Computed values

- YKS2 (R-3m), at 2 GPa: GGA-PBE volume per atom 25.0 Å³/atom; vs experimental value: YKS2 (R-3m) at ambient pressure: volume = 25.54 Å³/atom (293 K, diffraction)
- w-BN: PW91 ε(0) 6.9; vs experimental value: BN (hexagonal, P63/mmc): static permittivity = 4 (ceramic, at 1 MHz, hot-pressed)